{"compound": "LiSrBO3", "space_group": "P21/c", "method": "DFT (r2SCAN)", "enthalpy of formation [eV/atom]": -2.85}
{"compound": "rocksalt MgS", "method": "SCAN", "lattice parameter along the a axis [Å]": 5.187, "measured": "a = 5.19 Å (NaCl, 298 K)"}
{"compound": "orthorhombic K3Cu3Th2S7 (potassium copper thorium sulfide)", "space_group": "Cmcm, no. 63", "method": "DFT (PBE)", "calculated minimum direct band gap [eV]": 1.41, "measured": "optical gap 2.49 eV (at an unstated temperature, by optical spectroscopy)"}
{"compound": "orthorhombic Ag2GeS3", "space_group": "Cmc21, no. 36", "method": "OFR2", "V/N [Å^3/atom]": 21.9, "measured": "volume 22.06 Å³/atom (diffraction)"}
{"compound": "NaCl-type BaO", "method": "r2SCAN+rVV10", "incompressibility [GPa]": 79, "measured": "bulk modulus 68.5 GPa"}
{"compound": "RTP (RbTiO(PO4))", "method": "vdW-DF3-opt2", "enthalpy of formation [eV/atom]": -2.77}
{"compound": "KAg2SbS4", "space_group": "I-42m", "method": "revPBE", "V/N [Å^3/atom]": 28.0, "measured": "volume 25.01 Å³/atom (diffraction)"}
{"compound": "orthorhombic BaEu2ZnO5 (barium europium zinc oxide)", "space_group": "Pnma, no. 62", "method": "B3LYP", "V/N [Å^3/atom]": 14.9, "measured": "volume 14.48 Å³/atom (diffraction)"}
{"compound": "orthorhombic KNb3O8 (potassium niobium oxide)", "space_group": "Cmcm, no. 63", "method": "vdW-DF2", "V/N [Å^3/atom]": 16.0, "measured": "volume 14.91 Å³/atom (diffraction)"}
{"compound": "jamesonite Pb4FeSb6S14", "method": "PBE0", "shear modulus (isotropic average) [GPa]": 12.1, "aggregate Young's modulus [GPa]": 31.0, "isotropic transverse contraction ratio": 0.282, "stiffness matrix element C11 [GPa]": 38.1, "stiffness matrix element C12 [GPa]": 14.9, "stiffness matrix element C13 [GPa]": 25.4}
{"compound": "cubic Laves phase LaAl2", "space_group": "Fd-3m", "method": "DFT (r2SCAN)", "lattice parameter along the a axis [Å]": 8.120, "measured": "a = 8.149 Å (powder XRD)"}
{"compound": "polydymite (Ni3S4)", "method": "BEEF-vdW, with its ensemble's spread", "enthalpy of formation [eV/atom]": -0.33, "measured": "formation enthalpy -301.2 kJ/mol (298 K)"}
{"compound": "orthorhombic LaInO3", "space_group": "Pnma, no. 62", "method": "PBE+D3", "V/N [Å^3/atom]": 14.2, "measured": "volume 13.97 Å³/atom (295 K, diffraction)"}
{"compound": "beta-Ga2Se3", "space_group": "Cc", "system": "on the r2SCAN structure", "method": "LAK", "calculated minimum direct band gap [eV]": 1.96, "measured": "band gap 1.98 eV (β, 300 K, electrical)"}
{"compound": "matlockite-type SrClF", "space_group": "P4/nmm, no. 129", "method": "AM05", "shear modulus (isotropic average) [GPa]": 24.2, "aggregate Young's modulus [GPa]": 62.2, "isotropic transverse contraction ratio": 0.287, "stiffness matrix element C11 [GPa]": 85.5, "stiffness matrix element C12 [GPa]": 25.4, "stiffness matrix element C13 [GPa]": 37.7, "measured": "C11 93.8 GPa (ultrasonic and Brillouin scattering), C12 29.6 GPa (ultrasonic and Brillouin scattering)"}
{"compound": "rocksalt YbAs", "method": "DFT (r2SCAN)", "μ_spin(Yb) [μ_B]": 0.44, "measured": "ordered moment 0.85 μB (rock salt, for Yb, earlier experiment)"}
{"compound": "orthorhombic CsPbBr3", "space_group": "Pnma", "system": "on the r2SCAN+rVV10 structure", "method": "DD-r2SCANH with spin-orbit coupling", "calculated minimum direct band gap [eV]": 2.33}
{"compound": "cubic Co3S4 (cobalt sulfide)", "space_group": "Fd-3m, no. 227", "method": "r2SCAN-L", "μ_spin(Co) [μ_B]": 1.78}
{"compound": "rutile SnO2", "space_group": "P42/mnm", "method": "BEEF-vdW", "incompressibility [GPa]": 166, "measured": "bulk modulus 212.3 GPa (rutile)"}
{"compound": "B1 YbTe", "method": "revTPSS", "shear modulus (isotropic average) [GPa]": 31.0, "aggregate Young's modulus [GPa]": 75.4, "isotropic transverse contraction ratio": 0.214, "stiffness matrix element C11 [GPa]": 122, "stiffness matrix element C12 [GPa]": 4.7, "stiffness matrix element C13 [GPa]": 4.7}
{"compound": "tetragonal Ce-Rh-In compound CeRhIn5", "space_group": "P4/mmm, no. 123", "method": "vdW-DF2", "enthalpy of formation [eV/atom]": -0.36}
{"compound": "chalcopyrite MnGeP2", "system": "structure from r2SCAN relaxation", "method": "LC-ωPBE", "calculated minimum direct band gap [eV]": 6.78}
{"compound": "rutile NiF2", "space_group": "P42/mnm", "method": "optB88-vdW", "calculated minimum direct band gap [eV]": 1.42, "measured": "band gap 9.0 eV"}
{"compound": "orthorhombic IrS2 (iridium sulfide)", "space_group": "Pnma, no. 62", "method": "PBE0", "V/N [Å^3/atom]": 16.5, "measured": "volume 16.54 Å³/atom (diffraction)"}
{"compound": "NiWO4", "space_group": "P2/c", "method": "HSE06+D3", "remark": "D3 may have made this false; in its own antiferromagnetic order", "net spin moment [μ_B/atom]": 0.00}
{"compound": "cubic SrCl2", "system": "geometry optimized at the r²SCAN+rVV10 level", "method": "r2SCAN+rVV10 with independent particles and HSE06's gap", "electronic dielectric constant": 2.87, "measured": "electronic permittivity 2.72 (fluorite)"}
{"compound": "rhombohedral RbTbSe2 (rubidium terbium selenide)", "space_group": "R-3m, no. 166", "method": "r2SCAN0", "V/N [Å^3/atom]": 30.7, "measured": "volume 30.37 Å³/atom (153 K, diffraction)"}
{"compound": "gamma-Ni2SiO4", "method": "revPBE", "calculated minimum direct band gap [eV]": 1.38}
{"compound": "orthorhombic Sb2Se3", "space_group": "Pnma, no. 62", "method": "PBE+D3", "electronic dielectric constant": 21.5, "measured": "electronic permittivity 13.7 (along a, 300 K, infrared reflectance)"}
{"compound": "orthorhombic BaSn2S5 (barium tin sulfide)", "space_group": "Pccn, no. 56", "system": "geometry optimized at the r²SCAN+rVV10 level", "method": "DD-r2SCANH with spin-orbit coupling", "calculated minimum direct band gap [eV]": 2.96}
{"compound": "cubic Sc-Ni compound ScNi", "space_group": "Pm-3m, no. 221", "system": "structure from r2SCAN relaxation", "method": "RPA", "cohesive energy [eV/atom]": 4.57}
{"compound": "infinite-layer LaNiO2", "method": "vdW-DF2", "enthalpy of formation [eV/atom]": -2.47}